Calculated properties

* monoclinic Ga3InO6 (space group Cm), at 7.5 gigapascals: HSE06@PBE calculated direct band gap 3.713 eV [lab value: In0.5Ga1.5O3 (alloy, monoclinic beta-Ga2O3 type (dominant), C2/m): band gap = 4.55 eV (film)]
* hexagonal BaBe2FeO4 (space group P-62c): PBE+U max. atomic spin moment ms 3.700 Bohr magnetons
* rhombohedral Zn2HfSiO6 (space group R3): SevenNet-l3i5 (machine-learned potential) compression modulus 134 GPa
* Pb4Zr2Sb2O13 (space group Imm2), -2.4% uniaxial strain along [100]: PBE0@PBE calculated direct band gap 4.140 eV